First-principles data

compound; space group; system; theory; remark; computed band gap [eV]; expt.
zinc-blende ZnS; F-43m; -; GW (G0W0 from PBEsol); -; 3.07; band gap 3.7 eV (sphalerite, 0 K)
Al4O5; Cmcm; on the lattice of Fe4O5; HSE06 hybrid DFT; -; 1.25; -
cubic ordered Sr0.5Ca0.5SnO3; Fm-3m; under 2.5 GPa; HSE06@PBE; -; 3.52; -
tetragonal PbGeO2; P4/nmm; using the SnGeO2 cell parameters; HSE03; -; 1.52; -
cubic SrYZnTaO6; F-43m; -; HSE06@PBE; -; 4.78; -
trigonal calcium magnesium nitride; P-3m1; -; HSE06 hybrid DFT; -; 3.08; band gap 3.2 eV (trigonal P-3m1, powder, 300 K, diffuse reflectance)
Ti3Mo2Cu5; P3m1; -; AM05; -; 0.00; -
orthorhombic AuAgHg2; Pmm2; -; r2SCAN meta-GGA; -; 0.00; -
2H-aluminum nitride; -; -; DFT (PBE); -; 4.19; band gap 6.28 eV (hexagonal, 0 K)
cubic Zr3Cd; Pm-3m; using the Zr3Al cell parameters; DFT (PBE); -; 0.00; -
YGaN2; P3m1; -; PBEsol+SOC; -; 0.88; -
tetragonal CuPbO2; P4mm; under 3 GPa; DFT (PBE); -; 0.00; -
trigonal In2AlSb3; P3m1; using the Ga2AlSb3 cell parameters; BLYP; doubtful: the gap is so narrow that the bands may be crossed or inverted; 0.14; -
Cd3In; R-3m; -; DFT-LDA; -; 0.00; -
orthorhombic Ga2AlN3; Imm2; -; HSE06@PBE; -; 3.80; Ga2AlN3 (alloy, P63mc): band gap 4.09 eV (film, photoluminescence peak)
rhombohedral ordered Pb3P0.5As1.5; R-3m; +1% biaxial strain parallel to (0001); rev-vdW-DF2; -; 0.00; -